Computed values

At the PET-MAD-S 1.6 (machine-learned potential) level, tetragonal AuMgBa2 (space group P4/mmm) (remark: without LO-TO splitting) shows a top zone-centre optical mode of 152 cm⁻¹.

According to HSE06 hybrid DFT, K3P (space group P63/mmc) has a computed minimum vertical band gap of 0.888 eV.

According to HISS, tetragonal ZnSr2O2Cl2 (space group I4/mmm) has a lowest zone-center optical phonon frequency (negative if imaginary) of 96.04 cm⁻¹.

According to r2SCAN meta-GGA, Al2PTaO8 (space group Cmmm) (remark: doubtful) has an average electron effective mass of 0.97 m₀.

According to r2SCAN meta-GGA, InTeS (space group Cmcm) (at 4.5 GPa) (remark: without LO-TO splitting) has a top zone-centre optical mode of 264 cm⁻¹.

At the PET-OMat-S (machine-learned potential) level, tetragonal Ru2Sc3Zn (space group P4/mmm) shows a bulk modulus B_0 of 102 GPa.

According to TM, rhombohedral Sr3SeO6 (space group R-3) (remark: doubtful) has a direction-averaged hole mass m_h (harmonic mean) of 2.406 m₀.

At the DFT (PBEsol) level, trigonal Mg3SSe2 (space group P3m1) (remark: without LO-TO splitting) shows a top zone-centre optical mode of 373 cm⁻¹.

At the PBEsol+D3(BJ) level, tetragonal ZnMgGeS4 (space group I-4) shows a formation energy of -0.87 eV/atom.

According to SCAN+rVV10, 1T-HfSe2 (space group P-3m1) (+1% uniaxial strain along [0001]) (remark: doubtful: the pseudopotential, basis or grid may have caused an error) has an E_strained − E_unstrained of -0.165 meV/atom and a uniaxial normal stress (compression negative) of 0.273 GPa.

According to HSEsol, MgYZn2Ga (space group I-4m2) (on the lattice of MgYZn2Pb) has a computed VBM–CBM gap of 0.00 eV.

According to HSE06 hybrid DFT, orthorhombic PbNa2I4 (space group Cmmm) (-2.4% biaxial strain in the (001) plane) has a computed minimum vertical band gap of 3.714 eV.

At the AM05 level, hexagonal BiInAu (space group P63mc) shows an electronic DOS in a window of about ±0.2 eV centered on the Fermi energy of 0.479 states/eV per atom.

According to DFT (PBEsol), tetragonal Mo3Ti2Ta (space group P4/mmm) has an atomic volume of 15.7 Å³ per atom.

At the WC level, tetragonal Pt5YTe (space group P4/mmm) shows an electronic DOS in a window of about ±0.2 eV centered on the Fermi energy of 0.486 states/eV per atom.

At the WC level, tetragonal NiRh5 (space group P4/mmm) (at 4 GPa) shows a computed VBM–CBM gap of 0.00 eV.

According to r2SCAN meta-GGA, hexagonal magnesia (MgO) (space group P63mc) has an atomic volume of 11.9 Å³ per atom. Experiment gives MgO (Fm-3m) a volume of 9.34 Å³/atom (diffraction).

At the MACE-MPA-0 (machine-learned potential) level, Ga5AlP4Sb2 (space group Pmm2) (-0.75% biaxial strain in the (001) plane) (remark: without LO-TO splitting) shows a top zone-centre optical mode of 398 cm⁻¹.

According to r2SCAN meta-GGA, tetragonal Cd2MgBeTe4 (space group P-42m) has a computed minimum vertical band gap of 2.013 eV.

According to PET-OMat-S (machine-learned potential), tetragonal ZnTaGe2 (space group P4/nmm) has a formation energy of -0.04 eV/atom.

At the BEEF-vdW level, tetragonal AgAuSc (space group I4mm) shows an atomic volume of 19.3 Å³ per atom.

At the r2SCAN+D3(BJ) level, cubic magnesium fluorotitanate (MgTiF6) (space group Fm-3m) shows a static dielectric constant κ of 5.9.

According to HSE06 hybrid DFT, FeSi2 (space group P42/mnm) (remark: without LO-TO splitting) has a top zone-centre optical mode of 532 cm⁻¹.

According to HSE06 hybrid DFT, monoclinic Cd3PbS4 (space group Cm) (+3% biaxial strain in the (100) plane) has a length of lattice vector a of 15.36 angstrom, a b lattice parameter of 4.386 angstrom, a c of 7.196 angstrom, a mass density of 5.016 g/cm³, an average distance from each atom to its closest neighbor of 2.589 angstrom and a distance from cadmium to the closest atom in its first coordination shell of 2.544 angstrom.